First-principles data

PBEsol predicts that a neutral vacancy on the selenium sublattice in Mn₂TeSe (No. 166) (cell size N_atoms = 28) has an average outward displacement of the defect's nearest neighbors of -0.738 Å and a maximum atomic displacement in the host lattice of 0.744 Å.
rSCAN predicts that a (1 0 0)-oriented surface of Ga₄Sr (No. 139) (film thickness 8.8 Å) (remark: doubtful) has a mean density of states in a window of roughly ±0.2 eV centred on EF of 0.363 states/eV per atom.
PBEsol gives a neutral Li interstitial in cubic ZrO2 (Fm-3m) (24-atom cell, Zr-rich) (remark: doubtful: it includes the strain energy of another functional's geometry) a formation energy of 1.55 eV.
r2SCAN gives SiO₂ (No. 33) a calculated band gap Eg of 6.35 eV. In experiments on SiO2 (phase not stated), the band gap is 9.0 eV (300 K).
PBE gives a substitutional indium impurity at the gallium site in CuAu-ordered Ga₂SbAs (No. 115) (1 out of 16) a substitutional energy of 0.24 eV.
PET-OMat-S (machine-learned potential) gives a (0 1 0)-oriented surface of Zr₃CN₂ (No. 71) (film thickness 6.9 Å) a surface formation energy of 1.28 J m-2.
r2SCAN gives a sheet of Sn2Ge2Te5Se3 an average nearest-neighbor distance ⟨dNN⟩ of 2.722 Å, a vertical height h between the lowest and highest atoms of 3.599 Å, a length of lattice vector a of 7.716 Å, a lattice parameter b of 13.56 Å, an average distance d_avg from Se to the 3 nearest atoms of 2.667 Å and an average distance d_avg from Te to the 3 nearest atoms of 2.873 Å.
PBEsol predicts that a substitutional manganese impurity at the copper site in Cu3Au-type PtCu₃ (1 out of 24) has a length of lattice vector a of 3.675 Å, a mean dopant–neighbour distance over the 12 closest atoms of 2.610 Å and a ΔV_atom/V_atom of 0.533 %.
LDA gives the neutral hydrogen interstitial in Ni₂YGe₂ (No. 139) (cell size N_atoms = 25) a mean density of states in a window of roughly ±0.4 eV centred on EF of 0.588 states/eV per atom.
MS2 gives a free-standing 2D crystal of Cr₂Cl₃Br₃ (No. 146) (1-layer slab) a highest spin magnetic moment among all atomic sites of 2.897 μ_B.
r2SCAN+D3(BJ) predicts that the neutral lithium interstitial in berndtite (SnS₂) (No. 164) (supercell of 27 atoms, under sulfur-rich conditions) has a formation energy of -1.70 eV.
MACE-MPA-0 (machine-learned potential) gives CoAuAs2S2 (P21) a formation energy of -0.24 eV per atom.
PBEsol predicts that a substitutional gallium impurity at the silicon site (site 4 of 4) in SnSi₄C₅ (No. 160) (1 out of 16) has a calculated largest gap near EF of 0.799 eV and a calculated E_LUMO − E_HOMO of 0.000 eV.
PBEsol predicts that the (110) surface of KInS2 (I-42d) (7.6 Å film) has an average nearest-neighbor distance ⟨dNN⟩ of 2.559 Å, a film thickness measured between the outermost atomic centers of 6.205 Å and a smallest interatomic separation of 2.310 Å.
PBEsol gives a substitutional selenium impurity at the nitrogen site in a sheet of BN (1 out of 16) (remark: doubtful) an IP of 3.13 eV.
r2SCAN predicts that SiGeN2O (P21) has a formation energy of -1.24 eV per atom.
vdW-DF-cx predicts that beta-quartz GeO₂ has an atomic volume of 16.4 Å3/atom. Measurements on GeO2 (P42/mnm) find a volume of 9.23 Å³/atom (diffraction).
PW91 predicts that a substitutional carbon impurity at the nitrogen site (next to 3 Hf and 3 Zr) in TiZrHfN₃ (No. 156) (1 out of 12) has a mean density of states in a window of roughly ±0.4 eV centred on EF of 0.346 states/eV per atom.
PBE predicts that a (0 0 1)-oriented surface of Nb₂HfCN₂ (No. 71) (film thickness 4.7 Å) has a mean density of states in a window of roughly ±0.2 eV centred on EF of 0.486 states/eV per atom.
GFN1-xTB (tight binding) gives Al6P2As3Sb (Cm) an atomic volume of 22.0 Å3/atom.
r2SCAN gives a (112̄0)-oriented surface of InAgAu₃ (No. 156) (film thickness 4.6 Å) (remark: doubtful: it includes the strain energy of another functional's geometry) a surface formation energy of 0.79 J m-2.
MACE-MPA-0 (machine-learned potential) gives a (1 1 1)-oriented surface of Pt₃Gd (No. 221) (film thickness 11.8 Å) a surface formation energy of 1.37 J m-2.
MACE-MPA-0+D3(BJ) (machine-learned potential) gives a free-standing 2D crystal of GaInAl₂TeSe₃ (No. 8) (4L) a cleavage energy of 0.26 J m-2.
PBE+U gives a (112̄0)-oriented surface of O3-CoNaO₂ (film thickness 7.2 Å) (remark: doubtful: it includes the strain energy of another functional's geometry) a surface formation energy of 1.95 J m-2.